{"formula": "L12 PtNi3", "sg": "Pm-3m", "xc": "r2SCAN+rVV10", "total magnetic moment per atom [μ_B/atom]": 0.71, "lab value": "saturation moment per atom = 0.38 μB (Cu3Au type (L1_2), ordered, annealed, ordered; extrapolated to 0 K)"}
{"formula": "Cr2NiPt5", "sg": "I4/mmm", "xc": "PBEsol", "density of states within about 0.4 eV of the Fermi energy [states/eV per atom]": 1.136, "spin polarisation of the electronic states near the Fermi level [%]": 58.07, "GH [GPa]": 121.5, "isotropic Young's modulus in the Voigt–Reuss–Hill (VRH) scheme [GPa]": 314.3, "highest Γ-point phonon frequency of the simulation cell [cm-1]": 238.4, "highest spin magnetic moment among all atomic sites [Bohr magnetons]": 2.621}
{"formula": "CoAgTe₄", "sg": "No. 10", "case": "at p = 1 GPa", "xc": "r²SCAN", "remark": "without LO-TO splitting", "top zone-centre optical mode [cm-1]": 241}
{"formula": "BiSbAlS4I", "sg": "Cm", "xc": "v2-sregTM", "remark": "doubtful", "direction-averaged hole mass mh (harmonic mean) [m₀]": 0.832}
{"formula": "CdS", "sg": "I4/m", "xc": "PBEsol", "remark": "without LO-TO splitting", "top zone-centre optical mode [cm-1]": 341, "lab value": "CdS (F-43m): highest zone-centre phonon = 246 cm⁻¹ (film, 4.1 nm, 100 K, in situ resonant Raman)"}
{"formula": "Cu3AlS4", "sg": "I-42m", "case": "+0.75% uniaxial strain along [001]", "xc": "LDA", "density of states within about 0.2 eV of the Fermi energy [states/eV per atom]": 0.682}
{"formula": "Mg2HgSn", "sg": "Fm-3m", "xc": "vdW-DF2", "GH [GPa]": 8.36, "isotropic Young's modulus in the Voigt–Reuss–Hill (VRH) scheme [GPa]": 23.11, "elastic constant C11 [GPa]": 58.14, "elastic constant C12 [GPa]": 19.95, "elastic constant C44 [GPa]": 4.45, "isotropic Poisson ratio (VRH)": 0.382}
{"formula": "SrCu₂Te₂", "sg": "No. 164", "xc": "SevenNet-l3i5 (machine-learned potential)", "ΔEf [eV atom⁻¹]": -0.67}
{"formula": "Sr₃SeTe₂", "sg": "No. 71", "xc": "r²SCAN", "ΔEf [eV atom⁻¹]": -2.14}
{"formula": "HfTiS₃Se", "sg": "No. 8", "xc": "rev-vdW-DF2", "mean atomic volume [Å³ per atom]": 21.2}
{"formula": "ordered K₀.₅Li₀.₅I", "sg": "No. 63", "xc": "HSE06", "computed bandgap energy [eV]": 4.83}
{"formula": "PtTeO₄", "sg": "No. 82", "xc": "PET-MAD-S 1.6 (machine-learned potential)", "elastic constant C44 [GPa]": 20.36, "isotropic Poisson ratio (VRH)": 0.253, "aggregate compressional wave velocity VP [km s⁻¹]": 2.949, "polycrystalline transverse sound velocity [km s⁻¹]": 1.695, "θD from elastic constants [K]": 226.7}